Li2O [Fm-3m], -1% biaxial strain in the (111) plane / PET-MAD-S 1.6 (machine-learned potential) (remark: without LO-TO splitting) / ω_max(Γ) 576 1/cm; vs experiment: unstrained Li2O (antifluorite, Fm-3m): highest zone-centre phonon 520 cm⁻¹ (powder, Raman spectroscopy)
SbSe10Ta3 [Pmm2, No. 25] / SevenNet-l3i5 (machine-learned potential) (remark: without LO-TO splitting) / ω_max(Γ) 259 1/cm
lanthanum nickel titanium oxide La2NiTiO6 [P4/mmm, No. 123] / CHGNet 0.3.0 (machine-learned potential) (remark: without LO-TO splitting) / ω_max(Γ) 636 1/cm
GeSSeSn [P4/mmm, No. 123] / MACE-MPA-0 (machine-learned potential) (remark: without LO-TO splitting) / ω_max(Γ) 127 1/cm
yttrium aluminum oxide YAlO3 [R32, No. 155], under an applied pressure of 6 GPa / DFT-PBEsol (remark: without LO-TO splitting) / ω_max(Γ) 723 1/cm
bismuth ruthenium aluminum oxide Bi2RuAlO6 [I4/m, No. 87] / MACE-MPA-0 (machine-learned potential) (remark: without LO-TO splitting) / ω_max(Γ) 606 1/cm
Sn2SSe [R-3m], -3% biaxial strain in the (10-10) plane / DFT-PBE (remark: without LO-TO splitting) / ω_max(Γ) 184 1/cm
niobium titanium oxide Nb3TiO8 [P-43m, No. 215] / DFT-PBEsol (remark: without LO-TO splitting) / ω_max(Γ) 712 1/cm
fluorite-type CoSi2 [Fm-3m, No. 225], under an applied pressure of 3 GPa / PET-OMat-S (machine-learned potential) (remark: without LO-TO splitting) / ω_max(Γ) 351 1/cm
Ag2PdSn intermetallic [Pm, No. 6] / MACE-MPA-0 (machine-learned potential) (remark: without LO-TO splitting) / ω_max(Γ) 149 1/cm
AlC3SiZr5 [R3m, No. 160] / SevenNet-l3i5 (machine-learned potential) (remark: without LO-TO splitting) / ω_max(Γ) 596 1/cm
InAlO3, sheet / PET-OMat-S (machine-learned potential) (remark: without LO-TO splitting) / ω_max(Γ) 668 1/cm
hafnium zirconium molybdenum nitride HfZrMo4N6 [P3m1, No. 156] / PET-OMat-S (machine-learned potential) (remark: without LO-TO splitting) / ω_max(Γ) 776 1/cm
AsIn2P [P3m1, No. 156], -1.5% uniaxial deformation along [0001] / GFN1-xTB (tight binding) (remark: without LO-TO splitting) / ω_max(Γ) 331 1/cm
In2PSb [P3m1] / PET-OMAD-S (machine-learned potential) (remark: without LO-TO splitting) / ω_max(Γ) 288 1/cm
ε-H2Ti / DFT-PBEsol (remark: without LO-TO splitting) / ω_max(Γ) 1372 1/cm
SnSi2 [I-4m2] / MACE-MPA-0 (machine-learned potential) (remark: without LO-TO splitting) / ω_max(Γ) 371 1/cm
HgAg3 intermetallic [Pm-3m, No. 221], in the HgTi3 lattice / PET-OMAD-S (machine-learned potential) (remark: without LO-TO splitting) / ω_max(Γ) 167 1/cm
sodium lanthanum hafnium selenide NaLaHf2Se6 [Amm2, No. 38] / MACE-MPA-0 (machine-learned potential) (remark: without LO-TO splitting) / ω_max(Γ) 239 1/cm
Ga6NP3Sb2 [P3m1, No. 156] / MACE-MPA-0 (machine-learned potential) (remark: without LO-TO splitting) / ω_max(Γ) 525 1/cm
rock-salt ClLi, -1% equibiaxial strain in (001) / PET-MAD-S 1.6 (machine-learned potential) (remark: without LO-TO splitting) / ω_max(Γ) 212 1/cm; vs experiment: ClLi (Fm-3m): highest zone-centre phonon 201 cm⁻¹ (film, far-infrared transmission)
lanthanum ruthenium silicide LaRu2Si2 [I4/mmm, No. 139] / DFT-PBEsol (remark: without LO-TO splitting) / ω_max(Γ) 398 1/cm
AlB2-type B2Zr, (0001) biaxial strain, ε∥ = -3.6%, ε⊥ = 0 / PET-MAD-S 1.6 (machine-learned potential) (remark: without LO-TO splitting) / ω_max(Γ) 810 1/cm
Ag3Cu3Al2 intermetallic [Pm, No. 6] / PET-OMat-S (machine-learned potential) (remark: without LO-TO splitting) / ω_max(Γ) 262 1/cm
yttrium aluminum silicide YAl2Si2 [P-3m1, No. 164], under an applied pressure of 6 GPa / SevenNet-0 (machine-learned potential) (remark: without LO-TO splitting) / ω_max(Γ) 377 1/cm
SSeTeZn3 [P3m1, No. 156] / DFT-PBE (remark: without LO-TO splitting) / ω_max(Γ) 293 1/cm
C2SiW [P63mc, No. 186] / SevenNet-0 (machine-learned potential) (remark: without LO-TO splitting) / ω_max(Γ) 786 1/cm
Cu2O [Pn-3m], +3% uniaxial strain along [111] / DFT-PBEsol (remark: without LO-TO splitting) / ω_max(Γ) 670 1/cm; vs experiment: unstrained Cu2O (cuprite, Pn-3m): highest zone-centre phonon 605 cm⁻¹ (single crystal, infrared reflectance with Kramers-Kronig transformation)
AlBP2 [P-4m2, No. 115] / PET-OMAD-S (machine-learned potential) (remark: without LO-TO splitting) / ω_max(Γ) 657 1/cm
CuGaOTe [P3m1, No. 156] / DFT-PBE (remark: without LO-TO splitting) / ω_max(Γ) 333 1/cm
cesium gold oxide CsAuO [Cmcm, No. 63] / PBE+U+D3 (remark: without LO-TO splitting) / ω_max(Γ) 501 1/cm
2H-CSi [P63mc, No. 186], -0.75% equibiaxial strain in (10-10) / DFT-PBEsol (remark: without LO-TO splitting) / ω_max(Γ) 841 1/cm; vs experiment: unstrained CSi (3-layer polytype, F-43m): highest zone-centre phonon 795 cm⁻¹ (Raman)